| Formula | Space group | Functional | Remark | Result | experiment |
|---|---|---|---|---|---|
| tychite (Na6Mg2(CO3)4(SO4)) | - | r²SCAN | - | highest phonon frequency ω_max 1564 cm⁻¹; mean vibrational frequency 506 cm⁻¹; Debye temperature θD from the average phonon frequency 970 K; max. phononic bandgap width 295 cm⁻¹; vibrational zero-point energy 94.1 meV per atom; gravimetric heat capacity at constant volume (298 K) 0.918 J g⁻¹ K⁻¹ | - |
| Y2CdGe2 | P4/mbm | r²SCAN | - | highest phonon frequency ω_max 244 cm⁻¹; mean vibrational frequency 136 cm⁻¹; Debye temperature θD from the average phonon frequency 261 K; max. phononic bandgap width 21 cm⁻¹; vibrational zero-point energy 25.3 meV per atom; gravimetric heat capacity at constant volume (298 K) 0.275 J g⁻¹ K⁻¹ | - |
| monoclinic Sr2YZrO6 | P21/c | r²SCAN | may be too low, without LO-TO splitting | highest phonon frequency ω_max 700 cm⁻¹ | - |
| tetragonal Rb3Mn2Br2Cl5 | I4/mmm | r2SCAN+U+rVV10 | - | highest phonon frequency ω_max 293 cm⁻¹; zone-center wavenumber νLO of the highest longitudinal mode 285 cm⁻¹; mean vibrational frequency 117 cm⁻¹; Debye temperature θD from the average phonon frequency 225 K; max. phononic bandgap width 0 cm⁻¹; vibrational zero-point energy 21.8 meV per atom | - |
| trigonal MnTi2S6 | P-3m1 | r2SCAN+rVV10 | has imaginary modes; may be too low, without LO-TO splitting | highest phonon frequency ω_max 406 cm⁻¹ | - |
| RuP2O7 | P-1 | r²SCAN | - | highest phonon frequency ω_max 1207 cm⁻¹; mean vibrational frequency 523 cm⁻¹; Debye temperature θD from the average phonon frequency 1004 K; max. phononic bandgap width 136 cm⁻¹; vibrational zero-point energy 97.4 meV per atom; gravimetric heat capacity at constant volume (298 K) 0.563 J g⁻¹ K⁻¹ | - |
| CuNi(CN)4 | Cmcm | r2SCAN+rVV10 | - | highest phonon frequency ω_max 2267 cm⁻¹; mean vibrational frequency 564 cm⁻¹; Debye temperature θD from the average phonon frequency 1081 K; max. phononic bandgap width 1595 cm⁻¹; vibrational zero-point energy 104.8 meV per atom; gravimetric heat capacity at constant volume (298 K) 0.773 J g⁻¹ K⁻¹ | - |
| orthorhombic Ba3AlS4Cl | Pnma | r2SCAN+rVV10 | - | highest phonon frequency ω_max 524 cm⁻¹; zone-center wavenumber νLO of the highest longitudinal mode 524 cm⁻¹; mean vibrational frequency 177 cm⁻¹; Debye temperature θD from the average phonon frequency 339 K; max. phononic bandgap width 131 cm⁻¹; vibrational zero-point energy 32.9 meV per atom | - |
| orthorhombic TiOCl (titanium(III) oxychloride) | Pmmn | r2SCAN+U+rVV10 | - | highest phonon frequency ω_max 764 cm⁻¹; zone-center wavenumber νLO of the highest longitudinal mode 742 cm⁻¹; mean vibrational frequency 298 cm⁻¹; Debye temperature θD from the average phonon frequency 572 K; max. phononic bandgap width 0 cm⁻¹; vibrational zero-point energy 55.4 meV per atom | TiOCl (low-temperature dimerised phase, P21/m): Debye temperature 210 K (single crystal, calorimetric, relaxation calorimetry) |
| Sc3Ti5N8 | R-3m | r²SCAN | - | highest phonon frequency ω_max 647 cm⁻¹; mean vibrational frequency 395 cm⁻¹; Debye temperature θD from the average phonon frequency 758 K; max. phononic bandgap width 0 cm⁻¹; vibrational zero-point energy 73.5 meV per atom; gravimetric heat capacity at constant volume (298 K) 0.603 J g⁻¹ K⁻¹ | - |
| monoclinic NiMnO2F2 | P2/c | r2SCAN+U | - | highest phonon frequency ω_max 732 cm⁻¹; zone-center wavenumber νLO of the highest longitudinal mode 730 cm⁻¹; mean vibrational frequency 369 cm⁻¹; Debye temperature θD from the average phonon frequency 708 K; max. phononic bandgap width 47 cm⁻¹; vibrational zero-point energy 68.7 meV per atom | - |
| MnSe2O5 | C2/c | r2SCAN+U | - | highest phonon frequency ω_max 908 cm⁻¹; zone-center wavenumber νLO of the highest longitudinal mode 906 cm⁻¹; mean vibrational frequency 337 cm⁻¹; Debye temperature θD from the average phonon frequency 646 K; max. phononic bandgap width 70 cm⁻¹; vibrational zero-point energy 62.6 meV per atom | - |
| triclinic Ca3MgFe2(CO3)6 | P-1 | r2SCAN+U | - | highest phonon frequency ω_max 1572 cm⁻¹; zone-center wavenumber νLO of the highest longitudinal mode 1572 cm⁻¹; mean vibrational frequency 557 cm⁻¹; Debye temperature θD from the average phonon frequency 1068 K; max. phononic bandgap width 283 cm⁻¹; vibrational zero-point energy 103.5 meV per atom | - |
| cubic NiGaCr4Se8 | F-43m | r²SCAN | may be too low, without LO-TO splitting | highest phonon frequency ω_max 298 cm⁻¹ | - |
| Ba4O3F2 | C2/m | r²SCAN | - | highest phonon frequency ω_max 411 cm⁻¹; zone-center wavenumber νLO of the highest longitudinal mode 411 cm⁻¹; mean vibrational frequency 172 cm⁻¹; Debye temperature θD from the average phonon frequency 330 K; max. phononic bandgap width 0 cm⁻¹; vibrational zero-point energy 32.0 meV per atom | - |
| Mg2Mn(PO4)2 | P21/c | r2SCAN+U | - | highest phonon frequency ω_max 1183 cm⁻¹; zone-center wavenumber νLO of the highest longitudinal mode 1180 cm⁻¹; mean vibrational frequency 484 cm⁻¹; Debye temperature θD from the average phonon frequency 928 K; max. phononic bandgap width 309 cm⁻¹; vibrational zero-point energy 90.0 meV per atom | - |